Computed values

SnSc2Mg (P4/mmm) was studied in r2SCAN, where its DOS near EF (about ±0.2 eV) equals 1.004 states/eV per atom, its average Fermi velocity equals 2.783 10⁵ m/s, its ħω_p (directional average) equals 3.660 eV, its intraband plasma energy for polarisation parallel to the basal plane equals 3.813 eV, its ħω_p,c equals 3.333 eV and its bulk resistivity × MFP, directional mean equals 15.16 10⁻¹⁶ Ω m².
beta-WB (Cmcm) was studied in TM, where its DOS near EF (about ±0.2 eV) equals 0.396 states/eV per atom and its average Fermi velocity equals 6.678 10⁵ m/s.
AuPtIrMn (Pmmm) (using the TiIrPtAu cell parameters) was studied in LDA, where its DOS near EF (about ±0.2 eV) equals 1.003 states/eV per atom, its average Fermi velocity equals 3.183 10⁵ m/s, its spin polarisation near the Fermi level equals 38.28 % and its largest on-site spin moment equals 3.390 Bohr magnetons.
Within PBEsol, Zr4Lu (I4/m) is found to have a DOS near EF (about ±0.2 eV) of 1.454 states/eV per atom, a VRH shear modulus G of 32.54 GPa, an isotropic Young's modulus in the Voigt–Reuss–Hill (VRH) scheme of 86.41 GPa, an elastic stiffness coefficient c11 of 118.8 GPa, an elastic stiffness coefficient c12 of 56.86 GPa and an elastic stiffness coefficient c13 of 73.36 GPa.
NiPdZn5 (P4/mmm) was studied in r2SCAN, where its DOS near EF (about ±0.2 eV) equals 0.360 states/eV per atom.
Pt5Ti (Cmmm) was studied in rev-vdW-DF2, where its DOS near EF (about ±0.2 eV) equals 0.833 states/eV per atom.
Within r2SCAN+SOC, Co2YMg2 (I4/mmm) is found to have a DOS near EF (about ±0.2 eV) of 0.837 states/eV per atom, a largest on-site spin moment of 1.632 Bohr magnetons and a highest atom-resolved orbital moment mL in absolute value of 0.102 Bohr magnetons.
Within r2SCAN+SOC, CrTiNa2S4 (P2/m) (remark: doubtful) is found to have a DOS near EF (about ±0.2 eV) of 0.358 states/eV per atom.
Within TM, Au3Ag3Sn2 (P-6m2) is found to have a DOS near EF (about ±0.2 eV) of 0.264 states/eV per atom.
MoHf2 (P4/mmm) was studied in PBEsol, where its DOS near EF (about ±0.2 eV) equals 1.478 states/eV per atom, its ħω_p (directional average) equals 5.047 eV, its intraband plasma energy for polarisation parallel to the basal plane equals 5.625 eV, its ħω_p,c equals 3.625 eV, its bulk resistivity × MFP, directional mean equals 7.475 10⁻¹⁶ Ω m² and its basal-plane resistivity scaling figure of merit (ρ0λ) equals 5.906 10⁻¹⁶ Ω m².
Within r2SCAN+D3(BJ)-ATM, β-AlLi (biaxially strained by +1.5% in the (110) plane) is found to have a DOS near EF (about ±0.2 eV) of 0.152 states/eV per atom, an average Fermi velocity of 5.349 10⁵ m/s, a ħω_p (directional average) of 2.611 eV, an energy difference ΔE with respect to the unstrained lattice of 2.889 meV/atom and an average in-plane stress (tensile positive) of 1.926 GPa.
Co2ZrLa (P4/mmm) was studied in HSE12s, where its DOS near EF (about ±0.2 eV) equals 0.523 states/eV per atom.
Within WC, Ta2ZrTiGe2 (I4mm) is found to have a DOS near EF (about ±0.2 eV) of 0.524 states/eV per atom.
MnCr3Hf2 (R-3m) was studied in AM05, where its DOS near EF (about ±0.2 eV) equals 0.710 states/eV per atom.
AlYMg (P63/mmc) was studied in OFR2, where its DOS near EF (about ±0.2 eV) equals 0.730 states/eV per atom.
Sn2SiGe3 (Cm) was studied in r2SCAN+SOC, where its DOS near EF (about ±0.2 eV) equals 0.011 states/eV per atom.
NiNb5 (P4/mmm) was studied in PBEsol, where its DOS near EF (about ±0.2 eV) equals 1.174 states/eV per atom, its VRH shear modulus G equals 32.24 GPa, its isotropic Young's modulus in the Voigt–Reuss–Hill (VRH) scheme equals 91.53 GPa, its elastic stiffness coefficient c11 equals 244.8 GPa, its elastic stiffness coefficient c12 equals 186.5 GPa and its elastic stiffness coefficient c13 equals 143.8 GPa.
Within LDA, TaNb2C2 (Immm) (on the lattice of ZrNb2C2) is found to have a DOS near EF (about ±0.2 eV) of 0.461 states/eV per atom.
Within PBEsol, MgZnSn (F-43m) is found to have a DOS near EF (about ±0.2 eV) of 0.235 states/eV per atom, an average Fermi velocity of 9.035 10⁵ m/s, a VRH shear modulus G of 25.12 GPa, an isotropic Young's modulus in the Voigt–Reuss–Hill (VRH) scheme of 65.42 GPa, an elastic stiffness coefficient c11 of 83.81 GPa and an elastic stiffness coefficient c12 of 40.73 GPa.
Within LDA, AgLi2As (P63/mmc) is found to have a DOS near EF (about ±0.2 eV) of 0.071 states/eV per atom.
NiTiGe (P-6m2) was studied in PBEsol, where its DOS near EF (about ±0.2 eV) equals 0.688 states/eV per atom, its average Fermi velocity equals 2.926 10⁵ m/s, its VRH shear modulus G equals 84.84 GPa, its isotropic Young's modulus in the Voigt–Reuss–Hill (VRH) scheme equals 218.2 GPa, its elastic stiffness coefficient c11 equals 324.9 GPa and its elastic stiffness coefficient c12 equals 144.8 GPa.
TlCuMg4 (I422) was studied in r2SCAN+rVV10, where its DOS near EF (about ±0.2 eV) equals 0.357 states/eV per atom.
TaB2 (Pmmn) was studied in rev-vdW-DF2, where its DOS near EF (about ±0.2 eV) equals 0.496 states/eV per atom, its VRH shear modulus G equals 154.2 GPa, its isotropic Young's modulus in the Voigt–Reuss–Hill (VRH) scheme equals 384.7 GPa, its Voigt-Reuss-Hill Poisson ratio ν_VRH equals 0.247, its polycrystalline P-wave velocity equals 6.541 km s⁻¹ and its vt (polycrystal) equals 3.791 km s⁻¹. As measured, TaB2 (P6/mmm) has a shear modulus of 228 GPa (powder) and a Young's modulus of 550 GPa.
Ca4Pd4LiZn (C2/m) was studied in PBEsol, where its DOS near EF (about ±0.2 eV) equals 0.428 states/eV per atom, its VRH shear modulus G equals 27.97 GPa, its isotropic Young's modulus in the Voigt–Reuss–Hill (VRH) scheme equals 72.82 GPa, its Voigt-Reuss-Hill Poisson ratio ν_VRH equals 0.302, its polycrystalline P-wave velocity equals 4.333 km s⁻¹ and its vt (polycrystal) equals 2.309 km s⁻¹.
Al2Ru7 (P-3m1) (using the Fe7Al2 cell parameters) was studied in PBEsol, where its DOS near EF (about ±0.2 eV) equals 0.820 states/eV per atom, its spin polarisation near the Fermi level equals -5.02 % and its largest on-site spin moment equals 0.595 Bohr magnetons.
Within LDA, Sn2GaMgBa (I-4m2) is found to have a DOS near EF (about ±0.2 eV) of 0.420 states/eV per atom.
Within vdW-DF2, Ta7Mo (Cmmm) (-2.4% biaxial strain in the (010) plane, other dimensions held) is found to have a DOS near EF (about ±0.2 eV) of 1.114 states/eV per atom.
Ga2Zn2Y (I4/mmm) (under 3 GPa pressure) was studied in r2SCAN, where its DOS near EF (about ±0.2 eV) equals 0.228 states/eV per atom.
1T-PdSe2 (applied [0001]–[1-100] shear of +2.25%) was studied in HISS, where its DOS near EF (about ±0.2 eV) equals 0.258 states/eV per atom, its average Fermi velocity equals 4.530 10⁵ m/s, its energy difference ΔE with respect to the unstrained lattice equals 0.719 meV/atom and its stress in shear equals 0.489 GPa.
Within LAK, TlGaS2 (I4/mcm) is found to have a DOS near EF (about ±0.2 eV) of 0.069 states/eV per atom.
Al3NiRu2 (Cmmm) was studied in HSE06, where its DOS near EF (about ±0.2 eV) equals 0.170 states/eV per atom.
MgScRuCu (F-43m) was studied in LDA (VWN), where its DOS near EF (about ±0.2 eV) equals 0.323 states/eV per atom and its average Fermi velocity equals 3.931 10⁵ m/s.